## Sn₃NbSe₈ in P-6m2, uniaxially strained by +2.4% along [11-20], zero transverse strain
PBE+D3(BJ) results
calculated band gap: 0.00 eV

## A15 IrTi₃ in Pm-3n
r2SCAN meta-GGA results
calculated band gap: 0.00 eV
observed: band gap 0 eV (A15, a metal, no gap)

## Ga₂NAs in P3m1, -2.4% equibiaxial strain in (0001)
DFT (PBEsol) results
calculated band gap: 0.00 eV

## Ge2SSe in P21/m, +1.5% uniaxial strain along [010]
DFT-LDA results
calculated band gap: 0.52 eV
observed: unstrained Ge2SSe (alloy, Pnma): band gap 1.38 eV (polarised absorption and photoreflectance)

## ordered Sn₀.₂₅Si₀.₇₅O₂ in R3m, P = 7.5 GPa
DFT-LDA results
calculated band gap: 3.32 eV

## baddeleyite-type TiO₂
HSE06 hybrid DFT results
calculated band gap: 3.87 eV
observed: TiO2 (anatase, I41/amd): band gap 3.2 eV (bulk)

## VWSSe₃, 2D sheet, cell parameters taken from WMoSSe₃
r2SCAN meta-GGA results
calculated band gap: 0.00 eV

## CaF2 in Fm-3m
GW (G0W0@PBE) results
calculated band gap: 10.33 eV
observed: band gap 12.1 eV (bulk)